crystal	space group	system	functional	atomic volume [Å³/atom]	experiment
AuSn2	R-3m	-	LDA+SOC	24.0	AuSn2 (Pbca): volume = 23.88 Å³/atom (diffraction)
LaCoGa5	P4/mmm	-	GGA-PBEsol	18.0	-
Sn3SeS5	R3	-	rVV10	24.2	-
Sr5SeS3Te	Cm	-	BEEF-vdW	31.1	-
Hf3S4Te2	P-3m1	-	rVV10	25.5	-
yttrium indate	Pnma	at 3 GPa	HSE	12.6	YInO3 (P63cm) at ambient pressure: volume = 13.86 Å³/atom (diffraction)
B4NP2Sb	P3m1	-	GGA-PBEsol	11.7	-
WC-type hafnium monosulfide	P-6m2	-	HSE	17.0	-
Cs3RbPb4I12	Pm	-	r²SCAN	46.0	-
TaBiV2O10	Amm2	-	PET-OMat-S (machine-learned potential)	16.6	-
WHfMoO6	P312	-	HISS	11.3	-
Zn4SnGeO8	C2/m	-	MACE-MPA-0 (machine-learned potential)	11.6	-
SrAlGaTe4	I222	-	r²SCAN	33.7	-
VW3CN3	Amm2	-	r²SCAN	9.9	-
Ba4N2HCl	R-3m	-	HSE	25.8	-
cubic zirconium(II) oxide	-	-	MS2	11.9	volume = 12.33 Å³/atom (diffraction)
AlBNSb	Pmm2	-	LDA	14.1	-
Mg4Nb2Pd3Au3	I4/mmm	-	r²SCAN	16.5	-
wurtzite-stannite copper cadmium germanium sulfide	-	-	GGA-PBEsol	19.3	volume = 19.85 Å³/atom (diffraction)
TiMoN2	Amm2	-	r2SCAN+D3(BJ)+SOC	9.7	-
CuPdP	P4/nmm	-	MACE-MPA-0 (machine-learned potential)	13.6	-
half-Heusler ZrCoAs	-	-2.4% biaxial strain in the (001) plane	HSE	15.5	-
TiHf2Nb3C3	R3	-	GGA-PBEsol	14.2	-
ZrPtGe	F-43m	at 3 GPa	r²SCAN	19.2	ZrPtGe (Pnma) at ambient pressure: volume = 16.91 Å³/atom (295 K, diffraction)
Pb2HfSnO6	Imm2	-	MACE-MPA-0 (machine-learned potential)	15.7	-
Ag2Sn	C2/c	-	GGA-PBEsol	19.1	-
Sc2InAlC	P4/mmm	-	r²SCAN	17.0	-
Ga4Se3S	P6_3mc	+2.4% biaxial strain in the (0001) plane	rVV10	25.6	-
Ti3Ir	Fm-3m	-	MACE-MPA-0 (machine-learned potential)	15.5	Ti3Ir (Pm-3n): volume = 15.71 Å³/atom (diffraction)
CaIrRuGe2	I-4m2	-	GGA-PBEsol	17.7	-
TaW5	Cmmm	-	r²SCAN	16.2	-
MoWGe2Si2	Cmmm	-	r²SCAN	14.2	-